Formula & Space group & System & observed & Functional & Remark & Volume [A^3/atom] \\
\hline
Fe$_4$Ag$_5$ & I4/mmm, #139 & - & - & HSE06 & doubtful: it relaxed to a cell whose proportions differ from the given one's by over 8% & 16.0 \\
PdAuZn & I4mm, #107 & - & - & MS-PBEl & - & 15.0 \\
orthorhombic Sb$_2$Se$_3$ & Pnma, #62 & - & volume 26.92 Å³/atom (diffraction) & rVV10 & - & 28.9 \\
NaTlSe$_2$S & Cm, #8 & - & - & HSEsol & - & 27.2 \\
ZrTiZn$_4$ & Pmmm, #47 & - & - & r2SCAN+D3(BJ) & - & 15.6 \\
TaMoIr$_{10}$ & C2/m, #12 & - & - & SevenNet-0 (machine-learned potential) & - & 14.9 \\
CdMgTe$_2$ & P4/mmm, #123 & - & - & r²SCAN & - & 27.4 \\
Sn4AsI5 & C2/m & - & - & rev-vdW-DF2 & - & 38.7 \\
YScO$_3$ & R3c, #161 & - & - & PET-MAD-S 1.6 (machine-learned potential) & - & 12.8 \\
SnGe$_4$SSe$_4$ & R3m, #160 & uniaxially strained by -1% along [0001] & - & LDA & doubtful: it relaxed to a cell whose proportions differ from the given one's by over 8% & 21.7 \\
TaHf$_2$S$_2$Se$_4$ & P3m1, #156 & - & - & rVV10 & - & 23.7 \\
NiWB$_2$ & Pm, #6 & - & - & PBEsol & - & 9.2 \\
B$_5$N$_4$Sb & I$\bar{4}$, #82 & - & - & r²SCAN & - & 8.0 \\
Sr2TlInBr2Cl4 & P1 & - & - & vdW-DF-cx & doubtful: it relaxed to a cell whose proportions differ from the given one's by over 8% & 33.7 \\
Ba2SrMgO & P4/mmm & - & - & r²SCAN & - & 33.4 \\
Cu$_2$CdGeSe$_3$Te & Cm, #8 & uniaxially strained by +0.5% along [010] & - & r²SCAN & - & 24.5 \\